Simulation summary

Formula, Symmetry, System, Method, Computed smallest direct gap [eV], lab value
ordered GaTe0.5S0.5, "R3m, No. 160", "sheet, 2 layers", PBEsol+D3, 0.486, -
GeBi2Te4, "R3m, No. 160", "sheet, 1 layer", rev-vdW-DF2, 0.642, bulk GeBi2Te4 (R-3m): band gap 0.2 eV (0 K)
wurtzite AlAs, -, "(10-10) surface, 3.5 Å film", HSE03, 2.997, "bulk AlAs (zinc blende, F-43m): smallest direct gap 3.03 eV (300 K)"
Hg3Zn2SeTe4, R3m, "(11-20) surface, 4.4 Å film", DFT (LDA), 1.834, -
antifluorite K2PtCl6, -, "(110) surface, 10.3 Å film", DFT-PBEsol, 1.791, -
Sc2O3, "R-3c, No. 167", "(0001) surface, 7.1 Å film", DFT-PBEsol, 4.923, bulk Sc2O3 (Ia-3): band gap 6.0 eV (approximate)
BiSbTe3, "C2/m, No. 12", "sheet, 1 layer", GLLB-SC, 1.649, -
MgZnSe2, R3m, -, PBE0@PBE, 3.345, -
ferroelectric LiNbO3, R3c, "(11-20) surface, 7.7 Å film", DFT-PBEsol, 2.878, "bulk LiNbO3 (R3c): smallest direct gap 4.3 eV (single crystal, 298 K, direct transition)"
WS2, "P63/mmc, No. 194", "sheet, 3 layers", DFT-HSE06, 2.350, bulk WS2 (P63/mmc): smallest direct gap 1.97 eV (spectroscopic ellipsometry)
In2O3, C2/c, "(001) surface, 7.9 Å film", HSE06@PBE, 2.849, bulk In2O3 (Ia-3): band gap 2.6 eV
ordered SiAs0.5P0.5, "Cm, No. 8", "sheet, 2 layers", vdW-DF-cx, 1.128, -